Simulation summary

crystal; space group; case; method; remark; result; experiment
VTl2F4 (vanadium thallium fluoride); I4/mmm, No. 139; biaxial ε∥ = -2%, (110) plane; PBEsol+DMFT; -; computed Eg 2.79 eV; -
Co2B; I4/mcm; -; PBEsol; -; cell volume per atom 8.4 Å^3/atom; volume = 8.85 Å³/atom (diffraction)
Cs2KGaF6 (cesium potassium gallium fluoride); Fm-3m, No. 225; +3% uniaxial deformation along [001]; r2SCAN; -; cell volume per atom 18.4 Å^3/atom; -
MgSbTe2Cl; C2/m; -; HSE06; -; computed Eg (direct) 1.874 eV; -
Ta-Mo-W-Co compound Ta2MoWCo8; P-4m2, No. 115; -; SevenNet-0 (machine-learned potential); -; cell volume per atom 12.4 Å^3/atom; -
Co-Ni-Pd compound CoNi2Pd; P4/mmm, No. 123; biaxial ε∥ = +2%, (001) plane; BEEF-vdW; -; "orbital moment of the most magnetic element 0.091 μB; E_strain 5.075 meV per atom; avg. in-plane stress (+ = tension) 3.194 GPa"; -
CaCuBr6 (calcium copper bromide); R-3, No. 148; -; r2SCAN; -; density of electronic states g(E) within roughly 0.2 eV on either side of the Fermi level 1.064 states/eV per atom; -
Ni7Ca3SiGe; R-3m, No. 166; R-3m configuration, 100% heteroatomic pairs; PET-OMat-S (machine-learned potential); -; bulk elastic modulus 96 GPa; -
orthorhombic CuSrO2; -; +2% uniaxial deformation along [010]; HISS; -; net magnetic moment μ 0.25 μB/atom; -
W-Co compound WCo4; I4/m, No. 87; -; r2SCAN+rVV10; -; computed Eg 0.00 eV; -
SbNO2F6; Cmmm, No. 65; under 2 GPa pressure; PET-OMat-S+D3(BJ) (machine-learned potential); -; cell volume per atom 12.9 Å^3/atom; -
Sr2ZrHfO6 (strontium zirconium hafnium oxide); Fm-3m, No. 225; -; HSE06; -; computed Eg (direct) 5.091 eV; -
In2Ti2O7 (indium titanium oxide); C2/m, No. 12; (001) in-plane biaxial strain of +2%, no out-of-plane cell relaxation; SevenNet-l3i5 (machine-learned potential); -; "E_strain 9.556 meV per atom; avg. in-plane stress (+ = tension) 5.168 GPa"; -
HgAg2GeSe2Te2; C2, No. 5; -; GW (G₀W₀@HSE06); -; computed Eg 0.75 eV; -
Ta-Au compound TaAu2; Immm, No. 71; -; AM05; doubtful: it includes the strain energy of another functional's geometry; formation enthalpy -0.05 eV/atom; -
Ca-Pd-Au-Al compound Ca2PdAu3Al2; P3m1, No. 156; -; optB88-vdW; -; density of electronic states g(E) within roughly 0.2 eV on either side of the Fermi level 0.472 states/eV per atom; -
Fe-In-Sn compound Fe3InSn2; P6/mmm, No. 191; -; WC; not the ground state; cell volume per atom 17.3 Å^3/atom; -
Sc-Au-Ga compound Sc2AuGa3; P3m1, No. 156; -; HSE06; -; computed Eg 0.00 eV; -
Li-Ti-Pt-Ga compound LiTiPtGa; F-43m, No. 216; using the LiZrPtGa cell parameters; r2SCAN; -; electron band mass 0.82 mₑ; -
C15 Ni2Sc; -; under 2.5 GPa pressure; r2SCAN+rVV10; -; cell volume per atom 13.1 Å^3/atom; Ni2Sc (Fd-3m) at ambient pressure: volume = 13.84 Å³/atom (diffraction)
Pt4SnSSe9; P3m1, No. 156; -; HSE06; -; computed Eg 0.00 eV; -
CsRb3Pd2H8; P-4; at 2 GPa; LDA; -; cell volume per atom 17.9 Å^3/atom; -
Li2HgSiSe4; C2; -; HISS; doubtful: it includes the strain energy of another functional's geometry; energy relative to the I-42m ordering -7.620 meV per atom; -
SnMnAgTlI6; R3, No. 146; -; MS2; doubtful: it includes the strain energy of another functional's geometry; formation enthalpy -0.50 eV/atom; -